Calculated properties

PBEsol run on Y2O2Cl5 [Cmmm] finished: density of states within about 0.4 eV of the Fermi energy = 1.350 states/eV per atom, maximum zone-centre phonon frequency ω_max of the modelled cell = 504.8 1/cm
r2SCAN run on γ-anhydrous calcium sulfate [#181], Y_Ca defect, on 1 of 6 sublattice sites finished: a = 7.005 Å, c = 6.274 Å, average nearest-neighbor distance at the 8-coordinate dopant site = 2.466 Å, volume change per atom = 0.950 %
optB88-vdW run on ScCu9In2 [#12], neutral V_In defect, relative to the pure elements, supercell of 36 atoms (remark: doubtful: it includes the strain energy of another functional's geometry) finished: formation enthalpy = 1.24 eV
PBEsol run on CoSe2 (cobalt diselenide) [#12] finished: V/N = 16.5 A^3/atom; vs measured: CoSe2 (Pa-3): volume = 16.76 Å³/atom (diffraction)
r2SCAN run on IrRh4Al5 [#123], (101) slab, 11.7 Å slab finished: average distance from each atom to its closest neighbor = 2.497 Å, slab thickness d between the centres of the outermost atoms = 10.92 Å, minimum atomic pair distance r_min = 2.429 Å
HSE06+D3 run on In2S3 (indium sulphide) [#8] finished: calculated smallest valence-to-conduction band gap at the same k-point = 2.522 eV; vs measured: In2S3 (β, tetragonal, spinel type, I41/amd): smallest direct gap = 2.03 eV
MACE-MPA-0 (machine-learned potential) run on OsOBrCl [#15] (remark: doubtful: it includes the strain energy of another functional's geometry) finished: formation energy = -0.69 eV/atom
r2SCAN run on Mg3Ga2SnO8 [#8], Al_Mg defect (site 1 of 3), on 1 of 6 sublattice sites finished: substitution energy E_sub = -0.10 eV
MACE-MPA-0 (machine-learned potential) run on Ga3B2NP4 [#160] finished: elastic stiffness c44 = 40.64 GPa, νH = 0.280, Vickers hardness (empirical model) = 6.460 GPa, longitudinal acoustic velocity (polycrystalline average) = 5.863 km s⁻¹, S-wave velocity of the polycrystalline material = 3.241 km s⁻¹, θD^el = 435.6 K
HSE06 run on InAl5As6 [#5], neutral V_As defect (next to 4 Al), 48-atom simulation cell finished: average outward displacement of the defect's nearest neighbors = -0.207 Å, maximum atomic displacement in the host lattice = 0.512 Å
r2SCAN+D3(BJ) run on SrSnS3 [#148], Sb_Sn defect, on 1 of 6 sublattice sites finished: substitution energy E_sub = 1.21 eV
HSE06 run on Ru5Ni [#155], Cu_Ni defect, on 1 of 4 sublattice sites finished: density of states within about 0.4 eV of the Fermi energy = 0.701 states/eV per atom
PBEsol run on CdHgZnS3 [#156], neutral F_i defect, 24-atom simulation cell (remark: doubtful) finished: total spin magnetic moment of the cell = 0.425 μ_B, maximum local spin moment = 0.032 μ_B
PBEsol run on DyMn2Ge2 [I4/mmm], (100) surface, 3.9 Å film finished: work function = 4.24 eV
TM run on isoferroplatinum (FePt3), Zr_Fe defect, on 1 of 8 sublattice sites (remark: not the ground state; doubtful: it includes the strain energy of another functional's geometry) finished: substitution energy E_sub = -3.12 eV
r2SCAN run on Hg3STe2 [#44], (010) slab, 20.1 Å slab finished: average distance from each atom to its closest neighbor = 2.654 Å, slab thickness d between the centres of the outermost atoms = 18.44 Å, minimum atomic pair distance r_min = 2.507 Å